Computed values

| Crystal | Symmetry | System | Theory | Remark | Result | experiment |
|---|---|---|---|---|---|---|
| Ti6PtNiSi8 | No. 6 | neutral Ni-on-Si antisite (Ni_Si) (site 7 of 8), supercell size: 32 atoms | OFR2 | - | electronic DOS in a window of about ±0.4 eV centered on the Fermi energy 0.606 states/eV per atom | - |
| ScRhGe | No. 62 | Hf-for-Sc substitution (Hf_Sc), 1/8 substitution | WC | - | electronic DOS in a window of about ±0.4 eV centered on the Fermi energy 0.510 states/eV per atom | - |
| AuCu8 | I4/mmm | - | PBEsol+D3(BJ) | doubtful: it includes the strain energy of another functional's geometry | formation energy 0.01 eV atom⁻¹ | - |
| ZrMnPt2 | No. 119 | - | DFT-HSE06 | - | net magnetic moment μ 0.98 μB/atom | - |
| ordered Rb0.8K0.2H | No. 166 | - | OFR2 | doubtful: it includes the strain energy of another functional's geometry | formation energy -0.23 eV atom⁻¹ | - |
| In7GaP5As3 | P3m1 | - | M05 | - | calculated largest spacing between adjacent energy levels near the Fermi level 1.697 eV; calculated occupied-unoccupied gap 1.697 eV | - |
| Ta4SiSe8 | No. 216 | (001) face, 10.3 Å thick film | DFT-r2SCAN | - | conduction band minimum below the vacuum level 4.17 eV | - |
| KInF3 | No. 148 | - | DFT-r2SCAN | - | average volume per atom 18.5 Å³/atom | - |
| Y2GaSnGe | No. 11 | - | rev-vdW-DF2 | - | electronic DOS in a window of about ±0.4 eV centered on the Fermi energy 0.533 states/eV per atom | - |
| CoTiRhSe4 | No. 8 | - | DFT-r2SCAN | - | lattice parameter a 13.23 Å; cell length b 3.647 Å; unit-cell edge length c 6.090 Å; mass per unit volume 6.668 g cm⁻³; avg. NN distance r_NN 2.462 Å; β (conventional cell) 117.1 degrees | - |
| ZrRu2Si2 | I4/mmm | (100) surface, 8.1 Å film | DFT-HSE06 | - | calculated electronic band gap 0.00 eV | - |
| Bi4Ta2O11 | P-1 | - | TM | - | calculated largest spacing between adjacent energy levels near the Fermi level 2.986 eV; calculated occupied-unoccupied gap 2.986 eV | - |
| TiMnCoGe | No. 216 | neutral Ge-on-Co antisite (Ge_Co), supercell size: 32 atoms | DFT-r2SCAN | - | mean radial shift ⟨Δr⟩ of the defect's first neighbours (negative if inward) 0.069 Å; maximum host-atom displacement 0.109 Å | - |
| Cd5ZnTe6 | P31m | (10-10) surface, 13.6 Å film | DFT-HSE06 | - | avg. NN distance r_NN 2.744 Å; height difference between the highest and lowest nuclei in the film 11.99 Å; shortest interatomic distance d_min 2.632 Å | - |
| CaBiO3 | No. 14 | (010) face, 9.0 Å thick film | r2SCAN+D3(BJ) | - | VBM depth below vacuum 5.66 eV | - |
| RbLiHgF6 | P312 | neutral F interstitial, 27-atom cell | r2SCAN+SOC | - | electronic DOS in a window of about ±0.4 eV centered on the Fermi energy 0.403 states/eV per atom | - |
| Mg2Sc6CO | No. 225 | Cd-for-Mg substitution (Cd_Mg), 1/6 substitution | MACE-MPA-0 (machine-learned potential) | - | ΔE_sub -0.69 eV | - |
| Mg3Cd3S2Te4 | No. 1 | Cl-for-S substitution (Cl_S) (next to 2 Cd and 2 Mg), 1/6 substitution | TM | doubtful: it includes the strain energy of another functional's geometry | ΔE_sub 0.74 eV | - |
| Hf2IrAl3 | No. 166 | neutral Hf-on-Ir antisite (Hf_Ir), relative to the pure elements, supercell of 24 atoms | DFT-r2SCAN | - | E_f 3.11 eV | - |
| LaFAt2 | No. 160 | sheet, N = 4 layers | HSE12s | doubtful: the result may have an error that comes from the set-up or the analysis | conduction band minimum below the vacuum level 3.28 eV | - |
| Pd2ZnSi2 | No. 12 | - | DFT-r2SCAN | - | lattice parameter a 5.508 Å; cell length b 6.934 Å; unit-cell edge length c 4.382 Å; mass per unit volume 6.945 g cm⁻³; avg. NN distance r_NN 2.473 Å; average distance from Pd to its 9 nearest neighbors 2.610 Å | - |
| RbMgMnCl6 | C2 | (100) surface, 13.0 Å film | HSEsol | - | net magnetic moment μ 0.44 μB/atom | - |
| n = 2 Ruddlesden–Popper Sr3Ti2O7 | - | Mo-for-Sr substitution (Mo_Sr) (12-fold site), doped with 8.33% molybdenum | DD-r2SCANH | - | calculated largest spacing between adjacent energy levels near the Fermi level 2.037 eV; calculated occupied-unoccupied gap 1.772 eV; total spin magnetic moment of the cell 4 μ_B; maximum site-projected spin moment 2.825 μ_B | undoped Sr3Ti2O7 (I4/mmm): band gap 3.14 eV (powder, UV-visible diffuse reflectance) |
| Nb4Ru5Ir | No. 2 | - | DFT-HSE06 | - | electronic DOS in a window of about ±0.4 eV centered on the Fermi energy 0.461 states/eV per atom | - |
| wakefieldite (yttrium vanadate) | - | W-for-vanadium substitution (W_V), 1/6 substitution | DFT-r2SCAN | - | lattice parameter a 7.147 Å; unit-cell edge length c 6.360 Å; relative change in volume per atom 1.493 % | - |
| ordered HfSe1.5Te0.5 | No. 6 | - | HSE06+D3(BJ) | - | calculated largest spacing between adjacent energy levels near the Fermi level 0.466 eV; calculated occupied-unoccupied gap 0.466 eV | - |
| Mg2Y2Cu | No. 72 | (100) face, 12.7 Å thick film | HSE12 | doubtful: it includes the strain energy of another functional's geometry | specific surface energy 1.19 J/m2 | - |
| WMo2AlN4 | No. 156 | (11-20) face, 4.4 Å thick film | rev-vdW-DF2 | doubtful: a missing or small moment may come from starting with too little spin, or none | electronic DOS in a window of about ±0.2 eV centered on the Fermi energy 0.262 states/eV per atom | - |
| Mo2O2I7Cl | No. 1 | - | mTASK | - | electronic DOS in a window of about ±0.4 eV centered on the Fermi energy 0.355 states/eV per atom | - |
| BaScO3 | No. 221 | Sn-for-Sc substitution (Sn_Sc), 1/8 substitution | SG4 | - | electronic DOS in a window of about ±0.4 eV centered on the Fermi energy 0.906 states/eV per atom | - |
| Cs3RbIr2Cl2Br10 | Pmm2 | - | PET-OMat-S (machine-learned potential) | - | average volume per atom 35.6 Å³/atom | - |
| molybdenum(IV) telluride (MoTe2) | No. 187 | sheet, N = 2 layers | r2SCAN+rVV10 | - | hole effective mass (harmonic mean over directions) 0.628 m_e | - |